Crystal  Symmetry  System  measured  Functional  Result
Y2GeCl2  R-3m  -  -  HSE06+D3(BJ)  calculated smallest direct gap 1.070 eV
AuNCO  Pm  lattice parameters set to AgNCO values  -  evGW0@r²SCAN  calculated smallest direct gap 1.147 eV; median energy of the optical transitions 3.873 eV
In5GaP4Sb2  Pmm2  -  -  M06-HF  calculated smallest direct gap 5.051 eV
scandium silver chromium oxide ScAgCr2O8  I-4m2  at a pressure of 12 GPa  -  r2SCAN meta-GGA  calculated smallest direct gap 0.305 eV
ordered Mg0.5Zn0.5Se  I-42d  -  -  HSE06 hybrid DFT  calculated smallest direct gap 2.991 eV
Zn4TeSSe2  Cm  +2.4% uniaxial deformation along [010], cell otherwise fixed  -  DFT (PBEsol)  calculated smallest direct gap 0.858 eV
La3Au3Sb2AsH3  R3  -  -  WC  calculated smallest direct gap 0.595 eV
Cs-Rb-Ag-Bi compound CsRbAgBi  P21/m  -  -  revM11  calculated smallest direct gap 4.864 eV
zinc oxide ZnO2  Pa-3  -  -  TASK  calculated smallest direct gap 3.546 eV
lead vanadium oxide PbV2O6  P-31m  -  PbV2O6 (Pnma): band gap = 2.6 eV  B3LYP  calculated smallest direct gap 2.153 eV
barium copper oxide BaCu2O2  I41/amd  [001] axis strained uniaxially by +3%  -  TASK  calculated smallest direct gap 2.411 eV
C5N4  R3c  -  -  PBEsol+D3(BJ)  calculated smallest direct gap 5.975 eV
MgCdAgInS4  Cm  shear strain of +3.6% between the [001] and [010] directions  -  HSE06 hybrid DFT  calculated smallest direct gap 1.552 eV; median energy of the optical transitions 7.010 eV
P2S7  P-1  -  -  HSE06+D3(BJ)  calculated smallest direct gap 2.896 eV
B2 SrO  -  -  SrO (NaCl structure, Fm-3m): smallest direct gap = 5.79 eV (2 K, at X)  r²SCANh  calculated smallest direct gap 4.144 eV
CuInSi2O6  R3  -  -  GW (G0W0 from r²SCAN)  calculated smallest direct gap 2.350 eV
Ag2CdGeS4  I-42m  -  Ag2CdGeS4 (Pna21): optical gap = 2.32 eV (at an unstated temperature, by diffuse reflectance spectroscopy)  HSE06 hybrid DFT  calculated smallest direct gap 1.711 eV
MgCdZn4Se6  P3m1  -  -  r²SCANh  calculated smallest direct gap 2.060 eV
BaCuSeF  P4/nmm  -  optical gap = 3.0 eV (at about 300 K)  PBE0  calculated smallest direct gap 3.240 eV
C4Cl4S3  P-1  -  -  HSE06+D3  calculated smallest direct gap 3.333 eV
ordered Si0.5Ge0.375Sn0.125  Cmm2  -  -  HSEsol  calculated smallest direct gap 0.552 eV; median energy of the optical transitions 4.008 eV
SnZnSSe  P3m1  +3% (0001) biaxial strain, out-of-plane dimension fixed  -  DD-RSH-CAM  calculated smallest direct gap 1.474 eV
sodium indium oxide NaInO2  R-3m  -  optical gap = 3.85 eV (from a Tauc plot, at an unstated temperature, by diffuse reflectance, on a powder)  DFT (PBEsol)  calculated smallest direct gap 2.067 eV
Ag2InAsSe4  I-4  -  -  PBE0  calculated smallest direct gap 2.390 eV